First-principles data

formula, space group, case, functional, remark, result, measured
Pt8SeS7, P1, "ε_[010] = -1.6%, uniaxial", hybrid DFT (HSE06), -, a 6.492 angstrom; b-axis lattice constant 6.379 angstrom; c-axis length 6.661 angstrom; mass per unit volume 11.22 g/cm3; average nearest-neighbor distance 2.319 angstrom; shortest S nearest-neighbour distance 2.294 angstrom, -
Rb2SrCdP2, P-4m2, -, hybrid DFT (HSE06), -, "mass per unit volume 3.778 g/cm3; average nearest-neighbor distance 3.108 angstrom; a 4.875 angstrom; c-axis length 8.007 angstrom; ⟨d_NN⟩ (P site, 4-fold coordination) 2.900 angstrom", -
ZnTa2O6, P42/mnm, +1.5% biaxial strain in the (100) plane, HSE06+BSE, -, power reflection coefficient at 589 nm 16.95 %; optical constant n at 589 nm 2.400, -
Ba2BiTaO6 (barium bismuth tantalum oxide), C2/m, "ε_[010] = -1.5%, uniaxial", DFT (r2SCAN), -, theoretical E_g^dir 2.783 eV, "Ba2BiTaO6 (R-3): band gap = 3.2 eV (film, 40 nm, optical absorption)"
BaNbS3 (barium niobium sulfide), Pm-3m, "biaxial ε_∥ = +1.5%, (001) plane", AM05, -, density of states within about 0.2 eV of the Fermi energy 0.293 states/eV per atom; strain-induced change in total energy 4.965 meV per atom; ⟨σ_∥⟩ (tension positive) 2.431 GPa, -
monoclinic NiWO4, -, up-up-down-down magnetic structure, DFT-LDA, -, net magnetic moment μ 0.00 μ_B/atom, -
PuCl3 (plutonium chloride), -, two-dimensional crystal, DFT (r2SCAN), -, E_vac − E_VBM 5.95 eV, -
C26H10N4, P-1, P = 6 GPa, r2SCAN+D3(BJ), without LO-TO splitting, maximum zone-center phonon frequency (no LO-TO splitting) 3259 cm^-1, -